First-principles data

r2SCAN meta-GGA gives Li substituting for Na in K2NaAlF6 [Fm-3m] (1 in 4) a cell parameter a of 8.012 Å, an avg. dopant–NN distance (6 neighbors) of 2.157 Å and a per-atom volume change ΔV/V<sub>0</sub> of -2.137 %.

DFT (PBEsol) predicts that Y at the Ti position (site 1 of 2) in Ti<sub>2</sub>Ni<sub>2</sub>AlSb [R3m] (1 in 8) has a cell parameter a of 4.096 Å, a cell parameter along the c axis of 20.40 Å, an avg. dopant–NN distance (10 neighbors) of 2.828 Å and a per-atom volume change ΔV/V<sub>0</sub> of 3.170 %.

DFT (PBEsol) gives Hf at the Zr position in a sheet of ZrSe<sub>2</sub> (1 in 12) a cell parameter a of 3.638 Å, a thickness d from the bottommost to the topmost atom of 3.367 Å, an avg. dopant–NN distance (6 neighbors) of 2.678 Å and a relative change in area per atom of -0.104 %.

DFT (PBEsol) predicts that Pd at the Ti position (site 1 of 2) in ordered Zr<sub>0.25</sub>Ti<sub>0.75</sub>O<sub>2</sub> [Cmmm] (1 in 6) has a cell parameter a of 6.588 Å, a b of 6.599 Å, a cell parameter along the c axis of 6.056 Å, an avg. dopant–NN distance (6 neighbors) of 1.996 Å and a per-atom volume change ΔV/V<sub>0</sub> of 0.331 %.

DFT-LDA predicts that O at the N position (next to 2 Nb and 4 Ti) in Ti<sub>2</sub>Nb<sub>2</sub>CN<sub>3</sub> [I4/mmm] (1 in 12) has a cell parameter a of 4.309 Å, a cell parameter along the c axis of 8.579 Å, an avg. dopant–NN distance (6 neighbors) of 2.254 Å and a per-atom volume change ΔV/V<sub>0</sub> of 0.305 %.

DFT (PBE) predicts that PdTe2 [C2/m] has a cell parameter a of 7.101 Å, a b of 4.103 Å, a cell parameter along the c axis of 5.201 Å, a ρ<sub>calc</sub> of 7.926 g/cc, an average nearest-neighbor distance of 2.733 Å and a mean separation ⟨d⟩ between palladium and its 6 closest neighbors of 2.734 Å. Experimentally, PdTe2 (Cd(OH)2 (C6) type, P-3m1) has a density of 8.3 g/cm³ (single crystal, X-ray density).

r2SCAN meta-GGA predicts that N substituting for O (5-fold site) in Na3SbO4 [P2/c] (12.5% N) has a cell parameter a of 5.812 Å, a b of 6.622 Å, a cell parameter along the c axis of 5.448 Å, a mean nearest-neighbor distance d<sub>NN</sub> of the dopant site of 2.022 Å and a per-atom volume change ΔV/V<sub>0</sub> of 2.260 %.

DFT (PBE) predicts that θ-TaN has a cell parameter a of 2.950 Å, a cell parameter along the c axis of 2.898 Å, a ρ<sub>calc</sub> of 14.83 g/cc, an average nearest-neighbor distance of 2.236 Å and a min. internuclear distance of 2.236 Å. Experimentally, it has a = 2.94, c = 2.89 Å (single crystal, single-crystal XRD). Experimentally, TaN (hexagonal) has a density of 13.7 g/cm³ (298 K).

DFT-LDA predicts that GaAl3Sb4 [P-4m2] has a cell parameter a of 4.328 Å and a cell parameter along the c axis of 12.20 Å.

DFT (PBEsol) gives Al at the Ga position in ordered Sc<sub>0.8</sub>Ga<sub>0.2</sub>N [R-3m] (1 in 4) a cell parameter a of 3.135 Å, a cell parameter along the c axis of 37.98 Å, an avg. dopant–NN distance (6 neighbors) of 2.121 Å and a per-atom volume change ΔV/V<sub>0</sub> of -0.484 %.

DFT (PBEsol) gives alpha-ZrSi [Pnma] a cell parameter a of 6.945 Å, a b of 3.772 Å, a cell parameter along the c axis of 5.279 Å, a ρ<sub>calc</sub> of 5.731 g/cc, an average nearest-neighbor distance of 2.587 Å and a min. internuclear distance of 2.458 Å. In experiments on it, a = 6.968, b = 3.778, c = 5.291 Å (diffraction, on the paper's own axes) and the density is 5.69 g/cm³ (B27, calculated from X-ray cell).

DFT (PBEsol) predicts that a film, in (001) orientation, of MnS (about 12 Å thick) (remark: not the ground state) has a cell parameter a of 3.500 Å, an average nearest-neighbor distance of 2.437 Å and a thickness d from the bottommost to the topmost atom of 10.04 Å.